Computed values

At the vdW-DF2 level, K2Mg(CO3)2 (potassium magnesium carbonate) (R-3m, rhombohedral) shows an atomic volume of 12.6 A^3/atom. Measurements on Ni2Si (Pnma) find a volume of 10.92 Å³/atom (diffraction). At the BLYP level, orthorhombic dinickel silicide (remark: it relaxed far from the starting structure) shows an atomic volume of 12.0 A^3/atom. In the lab, YAl3(BO3)4 (R32) shows an optical gap of 7.5 eV (ultraviolet transmission cutoff). At the r2SCAN0 level, YAB (YAB) shows a theoretical direct gap E_g^dir of 8.67 eV. In experiments on CdCr2S4 (Fd-3m), the ordered moment is 3 μB (normal cubic spinel, single crystal, for Cr, 2 K, SQUID magnetometry). According to r2SCAN0, spinel cadmium chromium sulfide (Fd-3m, cubic) has a spin moment at the Cr site of 2.90 Bohr magnetons. Measurements on NiP2 (C2/c) find a band gap of 0.5 eV (monoclinic, polycrystal, thermal gap, extrapolated to 0 K, resistivity versus temperature). At the rev-vdW-DF2 level, monoclinic NiP2 (C2/c) shows a theoretical direct gap E_g^dir of 0.38 eV. According to HSE06+D3, KEuGeS4 (P21, monoclinic) has a formation enthalpy of -1.29 eV atom⁻¹. At the optB88-vdW level, HoRh (Pm-3m, cubic) (remark: 4f moments left out) shows a spin moment at the Rh site of 0.00 Bohr magnetons. In experiments on CaSnO3 (Pnma), the bulk modulus is 162.6 GPa (single crystal, single-crystal X-ray diffraction under pressure). According to B3LYP, CaSnO3 (calcium stannate) (Pnma, orthorhombic) has a B_0 of 157 GPa. In experiments on BiB3O6 (C2), a = 7.12, b = 4.995, c = 6.508 Å (four-circle X-ray diffraction, on the paper's own axes). According to rVV10, alpha-bismuth triborate has an a of 7.262 Å, a lattice constant b of 4.922 Å, a c of 6.580 Å and an angle between the a and c axes of 104.87 °. According to revPBE+D3, YCu (Pm-3m) has an atomic volume of 19.8 A^3/atom. As measured, RbBiGeS4 (P21/c) has a volume of 27.41 Å³/atom (153 K, diffraction). At the BEEF-vdW level, RbBiGeS4 (P21/c, monoclinic) shows an atomic volume of 29.9 A^3/atom. At the HSE06 level, Pb4Ga4GeS12 (P-421c, tetragonal) shows a formation enthalpy of -0.67 eV atom⁻¹. According to LDA, chalcopyrite lithium gallium telluride has a formation enthalpy of -0.59 eV atom⁻¹. As measured, FeI2 (P-3m1) has an ordered moment of 3.7 μB (for Fe). According to PBE0, CdI2-type iron(II) iodide has a spin moment at the Fe site of 3.65 Bohr magnetons. Measurements on SrO (Fm-3m) find a zone-centre TO phonon of 227 cm⁻¹. At the PET-OMat, harmonic, on a structure that the potential relaxed and DFT didn't level, B1 strontium oxide shows a TO phonon frequency at Γ of 197 cm-1. At the r2SCAN level, NdVO4 (I41/amd) (remark: the highest polar mode's) shows a TO phonon frequency at Γ of 813 cm-1.